{"compound": "rhombohedral Ba1 Hf1 O2", "space_group": "R3m", "method": "PBE", "volume [Å3/atom]": 20.5}
{"compound": "triclinic ordered YIn0.5Ga0.5AlN3", "space_group": "P1", "method": "PBE", "volume [Å3/atom]": 13.8}
{"compound": "tetragonal ordered Ba0.5Ca0.5TiO3", "space_group": "P4/mmm", "method": "r2SCAN", "volume [Å3/atom]": 12.1}
{"compound": "tetragonal Al5 Cu4 Fe1", "space_group": "P4/mmm", "method": "PBEsol", "volume [Å3/atom]": 12.5}
{"compound": "MgZnO2", "space_group": "R-3m", "method": "PBEsol", "volume [Å3/atom]": 9.5}
{"compound": "orthorhombic Cu1 Sn4", "space_group": "Ccce", "method": "PET-MAD-S 1.6 (machine-learned potential)", "remark": "doubtful", "volume [Å3/atom]": 24.9}
{"compound": "YVO4", "space_group": "I41/amd", "observed": "volume = 13.28 Å³/atom (diffraction)", "method": "PW91", "volume [Å3/atom]": 13.6}
{"compound": "orthorhombic ordered W0.5Mo0.5O3", "space_group": "Pmma", "method": "PET-MAD-S 1.6 (machine-learned potential)", "volume [Å3/atom]": 14.1}